DFT results

demicheleite-(Cl) (BiSCl) (Pnma) by DFT-LDA → theoretical smallest valence-to-conduction band gap at the same k-point 1.736 eV; vs expt.: band gap = 1.9 eV (powder)
Cl6 Mg2 Zn1, nanosheet by DFT (PBEsol) → theoretical smallest valence-to-conduction band gap at the same k-point 4.695 eV
Cl2 N2 Sn1 Zr1, nanosheet, in-plane ε_xx = ε_yy = +1% by HSE06@PBE → theoretical smallest valence-to-conduction band gap at the same k-point 2.818 eV
Pb4S2SeTe (P2/m), -0.5% biaxial strain in the (001) plane by DFT (PBE) → theoretical smallest valence-to-conduction band gap at the same k-point 0.322 eV